Calculated properties

crystal	space group	case	expt.	method	calculated E_g [eV]
rocksalt titanium mononitride	-	+1.5% biaxial strain in the (110) plane, other dimensions held	unstrained TiN (rock-salt (B1), Fm-3m): band gap 0 eV (a metal, no gap)	GGA-PBEsol	0.00
WSSe	R3m	at 1 GPa	WSSe (R3m): optical gap 1.84 eV (film, 1 layer, photoluminescence band centre)	GW (G₀W₀@PBE)	1.10
tetragonal Na₂TaNbO₆	P4/m	+2% biaxial strain in the (001) plane	-	HSE06@PBE	3.72
SrGa4	I4/mmm	-	-	GGA-PBEsol	0.00
ScBi	Fm-3m	at 16 GPa	-	LDA	0.00
rhombohedral ordered InP₀.₂Sb₀.₈	R3m	-0.75% uniaxial strain along [0001]	-	GGA-PBE	0.00
monoclinic GeSiN₂O	Cm	-1.6% biaxial strain in the (100) plane	-	GGA-PBE	3.48
monoclinic ordered Si₂.₅Ge₀.₅N₄	Cc	+1% biaxial strain in the (001) plane	-	HSE06@PBE	5.59
SnGe2N4	R3m	+3.6% shear strain between [1-100] and [11-20]	-	GGA-PBE	0.93
tetragonal stannic oxide (SnO₂)	P4₂/mnm	on the lattice of TiO2	unstrained SnO2 (P42/mnm): band gap 3.5 eV (approximate)	HSE	4.50
monoclinic Zn₃Sb₂O₈	P2₁/c	-	-	GGA-PBEsol	1.05
tetragonal MoGeSi	P4/mmm	-0.75% biaxial strain in the (001) plane	-	GGA-PBEsol	0.00
monoclinic InGaS₃	Cm	+1.5% biaxial strain in the (010) plane	unstrained InGaS3 (P61): band gap 2.73 eV (imaging spectroscopic ellipsometry)	HSE06@PBE	1.76
GaAlAs2	P3m1	on the lattice of GaAlP2	-	HSE06@PBE	1.82
orthorhombic Sr₂CaTi₃O₉	Cmmm	-	-	LDA	1.86
monoclinic CdZnMo₂O₈	P2	-0.8% biaxial strain in the (100) plane	-	PBE0@PBE	4.75
orthorhombic lead hafnate (PbHfO₃)	Amm2	-1.2% biaxial strain in the (100) plane	unstrained PbHfO3 (perovskite, Pbam): band gap 3.4 eV (optical measurement)	GGA-PBEsol	2.60
Sc₂PCl₂I	-	2D form, +3% biaxial strain in its plane	-	HSEsol	2.05
K3Bi2	C2/c	-	-	r²SCAN	0.00
monoclinic zirconium orthosilicate (ZrSiO₄)	C2	-	ZrSiO4 (phase not stated): band gap 6.5 eV	PBE+U	5.14
tetragonal lanthanum oxyiodide (LaOI)	P4/nmm	-	band gap 4.82 eV (powder, diffuse reflectance)	LDA	3.13
Cu2TlSe2	I4/mmm	+2.4% biaxial strain in the (100) plane	-	GGA-PBE	0.00
trigonal MgZn₂O₃	P3m1	P3m1 order with 17% unlike pairs	MgZn2O3 (alloy, P63mc): band gap 3.99 eV (film, optical transmission)	PBE+D3(BJ)	1.17
tetragonal SrZnSi₃	I4mm	on the lattice of SrAuSi3	-	WC	0.00
monoclinic ScGa₂Al₃N₆	Cm	-	-	HSE06+D3(BJ)-ATM	4.33
PbZrO3	Amm2	-0.75% uniaxial strain along [010]	-	GLLB-SC	4.78
trigonal HgMg₃S₃Se	P3m1	-	-	PBE0@PBE	2.91
tetragonal ZrCrN₂	P4/mmm	on the lattice of ZrTiN2	-	PW91	0.00
tetragonal SrCaSn₂O₆	P4/mmm	-	-	GGA-PBEsol	1.52
hexagonal ordered Si₀.₅Ge₀.₅	P-6m2	-	Si0.5Ge0.5 (alloy, amorphous): optical gap 1.45 eV (film, hydrogenated a-Si,Ge:H, about 50 at.% Ge, glow discharge, Tauc plot)	PBEsol0	1.47
tetragonal STO (SrTiO₃)	P4mm	-	SrTiO3 (Pm-3m): band gap 3.2 eV (powder, photoelectrochemical photocurrent spectrum)	PBE0	4.01
Cd2ZnCl6	C2/m	-	-	HSE06@PBE	4.89